Q: What does DFT-LDA give for wurtzite InN (space group P63mc)?
A: The energy of formation is -0.2 eV per atom.
As measured, it has a formation enthalpy of -4.2 kcal/mol (298 K).

Task: estimate the r²SCAN result for Bi2RuVO6 (space group P4/mmm).
Answer: theoretical band gap 0.0 eV

Task: estimate the PBE0@PBE result for GeHfO4 (space group P-421m).
Answer: theoretical smallest direct gap 5.109 eV

Task: estimate the GGA-PBE result for BaSrTi2O6 (space group Amm2).
Answer: volume 13 Å³ per atom

Q: What does GGA-PBEsol give for Co2Si (space group Fm-3m)?
A: The net moment is 0.2 μB per atom.

Task: estimate the PET-OMat-S (machine-learned potential) result for Na2MoO4 (space group Fd-3m) (-1% uniaxial strain along [001]).
Answer: volume 14 Å³ per atom
Measurements on unstrained Na2MoO4 (Fd-3m) find a volume of 13.50 Å³/atom (298 K, diffraction).

Task: estimate the GGA-PBEsol result for Ti2CN (space group R-3m) ((0001) in-plane biaxial strain of +2.25%).
Answer: density of states within about 0.2 eV of the Fermi level 0.313 states/eV per atom and mean Fermi velocity 6.131 10⁵ m/s

Task: estimate the HSEsol result for Sc2O2S (space group P63/mmc) (+1% uniaxial strain along [1-100]).
Answer: theoretical band gap 3.2 eV

Task: estimate the HSE06@PBE result for Li6O2ClI (space group P4/mmm).
Answer: theoretical smallest direct gap 5.858 eV

Q: What does MACE-MPA-0 (machine-learned potential) give for CuNi2O4 (space group Fd-3m) (+0.8% biaxial strain in the (001) plane)?
A: The volume is 10 Å³ per atom.

Q: What does PET-OMAD-S (machine-learned potential) give for ordered Hf0.8Zr0.2N (space group I4/m) ((001) in-plane biaxial strain of +0.8%)?
A: The volume is 12 Å³ per atom.

Q: What does MACE-MPA-0 (machine-learned potential) give for Ge3C (space group P-4m2) ((110) in-plane biaxial strain of -2.4%)?
A: The volume is 17 Å³ per atom.

Task: estimate the DFT-LDA result for TaMoS4 (space group P-6m2) (+2% biaxial strain in the (0001) plane).
Answer: density of states within about 0.2 eV of the Fermi level 0.408 states/eV per atom

Q: What does GGA-PBE give for 8H-ZnS ((0001) in-plane biaxial strain of -1.6%)?
A: The volume is 20 Å³ per atom.
In experiments on unstrained ZnS (8-layer polytype, P63mc), the volume is 19.71 Å³/atom (diffraction).

Task: estimate the PET-MAD-S 1.6 (machine-learned potential) result for K2CdZnP2 (space group P-6m2).
Answer: shear modulus (Hill average) 25.91 GPa, Young's modulus (Hill average) 63.59 GPa, elastic constant C11 109.5 GPa, elastic constant C12 37.13 GPa, elastic constant C13 12.35 GPa and elastic constant C33 47.04 GPa

Q: What does GGA-PBEsol give for Ta3V7C6 (space group P-62m)?
A: The volume is 10 Å³ per atom.

Q: What does LAK give for Si3GeSn2 (space group Imm2) (remark: doubtful: the gap is so narrow that the bands may be crossed or inverted)?
A: The theoretical band gap is 0.1 eV.

Q: What does GGA-PBEsol give for a 2D form of ordered GaSe0.75S0.25 (remark: doubtful)?
A: The ionization potential is 6.0 eV.

Q: What does GGA-PBE give for ErCo8Al3 (space group P3m1)?
A: The volume is 13 Å³ per atom.

Task: estimate the WC result for Ru2RhAl3 (space group P-3m1).
Answer: density of states within about 0.2 eV of the Fermi level 0.532 states/eV per atom

Q: What does non-SCC DFTB (tight binding) give for SiC (space group Amm2) ((001) in-plane biaxial strain of +2%) (remark: without LO-TO splitting)?
A: The top optical phonon is 893 cm⁻¹.
As measured, unstrained SiC (3C (zinc blende), F-43m) has a highest zone-centre phonon of 797.5 cm⁻¹ (292 K, FTIR reflectance).

Q: What does GFN1-xTB (tight binding) give for In2GaP3 (space group P3m1) (-1% biaxial strain in the (0001) plane)?
A: The volume is 25 Å³ per atom.

Q: What does revTPSS give for ordered Zr0.5Hf0.5O2 (space group Cmmm)?
A: The volume is 13 Å³ per atom.

Task: estimate the r²SCAN result for Ni (space group Fm-3m) (spins ferromagnetic).
Answer: net moment 0.7 μB per atom
Experiment gives Ni (Fm-3m) a saturation moment per atom of 0.6 μB (bulk).

Q: What does PBE+D3(BJ) give for Hf2S2TeSe (space group P3m1) (+2.4% biaxial strain in the (0001) plane, other dimensions held)?
A: The density of states within about 0.4 eV of the Fermi level is 0.127 states/eV per atom, the energy relative to the unstrained cell is 10.63 meV/atom and the mean in-plane stress, positive in tension is 3.026 GPa.

Task: estimate the LAK result for ordered CdS0.5Te0.5 (space group R3m) (cell parameters taken from Hg2STe).
Answer: theoretical smallest direct gap 0.642 eV

Task: estimate the DFT-LDA result for ordered Cd0.5Zn0.5Te (space group P3m1).
Answer: theoretical smallest direct gap 0.748 eV

Task: estimate the revPBE result for SnZnO2 (space group P3m1).
Answer: theoretical band gap 0.4 eV

Q: What does PET-OMat-S (machine-learned potential) give for TaN (space group P-62m) ((10-10) in-plane biaxial strain of +1.5%)?
A: The energy relative to the unstrained cell is 9.661 meV/atom and the mean in-plane stress, positive in tension is 8.733 GPa.

Q: What does HSE06@PBE give for K3TaNb2O9 (space group Cmmm)?
A: The theoretical smallest direct gap is 3.850 eV.

Q: What does PBE+U give for Eu2Cu3P2As2 (space group Ibam)?
A: The largest spin moment on one atom is 6.710 μB.

Task: estimate the GGA-PBE result for GeSb2S4 (space group I-4m2) (cell parameters taken from GeSb2Se4).
Answer: mean distance to the nearest neighbour 2.777 Å and mean distance from the S site to its first shell of neighbours 2.845 Å